Calculated properties

Ga5ScN6 [R3], fixed Ga5AlN6 cell / DFT-HSE06 / calculated Eg^dir: 3.937 eV
MgGeO3 [R32] / rigid-ion Morse (force field) / volume: 9.8 A^3/atom [expt.: MgGeO3 (C2/c): volume 10.88 Å³/atom (293 K, diffraction)]
TiTaSi4 [Amm2] / DFT-PBEsol / lattice parameter along the a axis: 3.573 angstrom / b-axis length: 3.528 angstrom / c: 13.58 angstrom / D_calc: 6.619 g cm⁻³ / average nearest-neighbor distance ⟨dNN⟩: 2.503 angstrom
AlGa2N3 [P3m1] / PET-OMat-S (machine-learned potential) / bulk modulus B: 175 GPa
PtPd2NiSi4 [Pm], +0.75% (001) biaxial strain / DFT-r2SCAN / DOS within ~0.2 eV of EF: 0.266 states/eV per atom
rock-salt SnTe, -1% (001) biaxial strain / DFT-PBEsol / D_calc: 6.707 g cm⁻³ / average nearest-neighbor distance ⟨dNN⟩: 3.113 angstrom / shortest Sn–X distance (X in the first shell): 3.113 angstrom / maximum first-shell bond length around tin: 3.146 angstrom / εzz (z normal to the (001) plane): 0.031 % [expt.: unstrained SnTe (cubic, Fm-3m): density 6.445 g/cm³ (298 K)]
SnSiO4 [R-3m] / WC / calculated energy gap: 2.81 eV
Hf2ZrTaO8 [Pmm2], +1% biaxial strain in the (001) plane / DFT-PBE / maximum first-shell bond length around tantalum: 2.059 angstrom / εzz (z normal to the (001) plane): -0.432 %
LuLaRu6Si4 [P6/mmm], at 3 GPa / DFT-r2SCAN / DOS within ~0.4 eV of EF: 0.751 states/eV per atom
GaAl7P8 [Pm], uniaxial strain ∥ [010]: +2% / GFN1-xTB (tight binding) / energy difference ΔE with respect to the unstrained lattice: 2.611 meV atom⁻¹ / axial stress under uniaxial loading (tensile positive): 1.874 GPa
IrAl3 [P-6m2] / DFT-PBEsol / volume: 15.2 A^3/atom
HfSn2S5Se, isolated sheet / DFT-PBE / ionisation energy: 6.10 eV
Co3O4 [Fd-3m] / DFT-r2SCAN (remark: not the ground state) / largest single-site spin moment (m_max): 2.537 μ_B [expt.: ordered moment 3.02 μB (normal spinel, for Co)]
C15 MgZn2 [Fd-3m] / SevenNet-0 (machine-learned potential) / polycrystalline shear modulus in the Voigt-Reuss-Hill approximation: 10.58 GPa / Young's modulus (Voigt–Reuss–Hill average): 29.84 GPa / elastic stiffness constant C11: 65.97 GPa / elastic stiffness constant C12: 50.28 GPa / elastic stiffness constant C44: 12.92 GPa / Hill-averaged Poisson ratio: 0.410 [expt.: MgZn2 (P63/mmc): shear modulus 32.6 GPa (single crystal, Hill average of measured single-crystal elastic constants), Poisson's ratio 0.27 (single crystal, from measured single-crystal elastic constants); MgZn2 (hexagonal Laves, P63/mmc): Young's modulus 68.65 GPa (polycrystal)]
ZrTi2N3 [P-3m1], fixed ZrV2N3 cell / DFT-r2SCAN / DOS within ~0.2 eV of EF: 0.323 states/eV per atom
Ta2O5 [Cmmm], +2.4% equibiaxial strain in (010), other strain components zero / PBE0@PBE / calculated energy gap: 4.45 eV [expt.: unstrained Ta2O5 (phase not stated): band gap 3.85 eV (crystalline)]
Sr2Hg3Mn7O14 [C2/m] / PBE+U / lattice parameter along the a axis: 11.35 angstrom / b-axis length: 6.151 angstrom / c: 10.49 angstrom / angle β between the conventional lattice vectors a and c: 93.70 degrees
AlB2-type YB2 [P6/mmm] / MACE-MPA-0 (machine-learned potential) / enthalpy of formation: -0.58 eV per atom
Hf2P2S [P-3m1] / PET-OMAD-S+D3(BJ) (machine-learned potential) (remark: doubtful: it relaxed to a cell whose proportions differ from the given one's by over 8%; without LO-TO splitting) / highest Γ-point phonon frequency: 328 cm^-1
K5CuSb2 [R-3m], -2.4% (0001) biaxial strain / DFT-PBEsol / frequency of the lowest Γ-point optical mode (negative values denote imaginary frequencies): 40.62 cm^-1
SrZrO3 [Pnma] / DFT-PBEsol / me*: 0.68 m₀
Co3Pd2Ge2Si3 [Cmmm], at 4 GPa / rev-vdW-DF2 / DOS within ~0.2 eV of EF: 0.529 states/eV per atom
Cs4ZnCl6 [Im-3m] / DFT (LDA) / orientationally averaged electronic relative permittivity εr,∞: 2.478
Bi2SeTe2, isolated sheet / DFT-PBE / lattice parameter along the a axis: 4.350 angstrom / average nearest-neighbor distance ⟨dNN⟩: 3.045 angstrom / out-of-plane distance between the outermost atoms: 7.437 angstrom
HfSnSe2Te2 [Pm] / rev-vdW-DF2 / DOS within ~0.2 eV of EF: 0.284 states/eV per atom
CdGa2S4 [Fd-3m], uniaxial strain ∥ [001]: +2.4% / mBJ / calculated energy gap: 2.66 eV [expt.: unstrained CdGa2S4 (I-4): band gap 3.44 eV (298 K, direct; nature of gap disputed, absorption)]
L11 CuNi / DFT-PBEsol / avg. Fermi velocity vF: 3.503 10⁵ m/s / largest single-site spin moment (m_max): 0.094 μ_B
Mn9Zn3O16 [C2] / PBE+U / largest single-site spin moment (m_max): 4.560 μ_B
PtNi3Pb4 [R3m] / DFT-PBE / DOS within ~0.2 eV of EF: 0.534 states/eV per atom
ScAlO3 [C2/m], +4.5% biaxial strain in the (001) plane, other dimensions held / rigid-ion Morse (force field) / energy difference ΔE with respect to the unstrained lattice: 53.88 meV atom⁻¹ / avg. in-plane stress (+ = tension): 15.74 GPa
Ti2NbMoS8 [C2/m], -1% (100) biaxial strain / DFT-PBEsol / volume: 17.8 A^3/atom
YLaAl2O6 [P-3m1] / DFT-r2SCAN / volume: 12.6 A^3/atom